{"formula": "CuInSiSe4", "sg": "I-4", "xc": "r2SCAN+rVV10", "compression modulus [GPa]": 42}
{"formula": "Li16Zn8Ge8O31(O2)", "sg": "P1", "xc": "r2SCAN", "modulus of elasticity in shear [GPa]": 42, "elastic modulus (E) [GPa]": 109}
{"formula": "inverse spinel MgIn2O4(110) slab", "sg": "Imma", "xc": "r2SCAN", "remark": "may be polar", "surface formation energy [J/m²]": 1.80}
{"formula": "Al3AsSe3", "sg": "Cmc21", "xc": "HSE06", "calculated band gap Eg [eV]": 2.61}
{"formula": "KCo4Ga6", "sg": "P4/mmm", "case": "no spin", "xc": "r2SCAN", "calculated band gap Eg [eV]": 0.00}
{"formula": "Ba2Si5N8", "sg": "Pmn21", "case": "(101) surface", "xc": "r2SCAN", "remark": "may be polar", "surface formation energy [J/m²]": 1.97}
{"formula": "RbNbTeO6", "sg": "Ima2", "case": "neutral vacancy on the oxygen sublattice (V_O), O-rich", "xc": "r2SCAN", "energy of formation [eV]": 2.35}
{"formula": "TlAlO2", "sg": "R32", "xc": "HSE06", "calculated band gap Eg [eV]": 3.41}
{"formula": "ZnFe7O12", "sg": "P-1", "xc": "r2SCAN+U", "largest local moment [μ_B]": 3.89, "Js [T]": 0.23, "energy gain of the FM state over the most stable alternative spin configuration [meV per magnetic atom]": -198.7}
{"formula": "CaBiReO6", "sg": "P-421m", "xc": "r2SCAN", "magnetic moment per atom [Bohr magnetons per atom]": 0.00}
{"formula": "KBaGaC6", "sg": "P-3m1", "xc": "r2SCAN+rVV10", "compression modulus [GPa]": 74}
{"formula": "BaScON", "sg": "P4/nmm", "xc": "r2SCAN+rVV10", "D_calc [g cm⁻³]": 5.32, "signed distance to the hull of all other phases (positive above) [meV atom⁻¹]": 82, "E_coh [eV atom⁻¹]": 5.98}
{"formula": "Pd11Ag24Te", "sg": "P1", "xc": "r2SCAN", "compression modulus [GPa]": 122}
{"formula": "V12Co8ZnSi3", "sg": "R-3m", "xc": "r2SCAN", "D_calc [g cm⁻³]": 6.96, "signed distance to the hull of all other phases (positive above) [meV atom⁻¹]": 125, "E_coh [eV atom⁻¹]": 4.76, "electronic DOS g(EF) [per eV per atom]": 0.70}
{"formula": "HgTe", "sg": "Pmma", "xc": "r2SCAN", "mean atomic volume [A^3/atom]": 36.0, "experiment": "HgTe (F-43m): volume 33.85 Å³/atom (diffraction)"}
{"formula": "Ta2C(20-21) slab", "sg": "P63/mmc", "xc": "r2SCAN", "surface formation energy [J/m²]": 2.67}
{"formula": "CdFe16Ge7O32", "sg": "P-43m", "xc": "r2SCAN+U", "formation energy from the elements [eV atom⁻¹]": -1.69}
{"formula": "Ge-III", "xc": "r2SCAN", "D_calc [g cm⁻³]": 5.77, "signed distance to the hull of all other phases (positive above) [meV atom⁻¹]": 177, "E_coh [eV atom⁻¹]": 3.70, "experiment": "density 5880 kg/m³ (γ, tP12, metastable, decompressed from high pressure); Ge (Fd-3m): cohesive energy 372 kJ/mol (0 K)"}
{"formula": "ordered Sr0.4Ca0.6F2", "sg": "R-3m", "xc": "HSE06", "calculated band gap Eg [eV]": 9.06}
{"formula": "ScMo3", "sg": "P3m1", "xc": "r2SCAN", "formation energy from the elements [eV atom⁻¹]": 0.10}
{"formula": "Ag14In7Ga6SbO28", "sg": "P-3", "xc": "r2SCANh", "magnetic moment per atom [Bohr magnetons per atom]": 0.00}
{"formula": "Ac2AsSe", "sg": "P4/mmm", "xc": "r2SCAN", "compression modulus [GPa]": 67}
{"formula": "Ni3Ga2Ge", "sg": "P63/mmc", "xc": "r2SCAN", "magnetic moment per atom [Bohr magnetons per atom]": 0.00}
{"formula": "VBO4", "sg": "P21/c", "xc": "r2SCAN", "D_calc [g cm⁻³]": 2.61, "signed distance to the hull of all other phases (positive above) [meV atom⁻¹]": 14, "E_coh [eV atom⁻¹]": 6.20}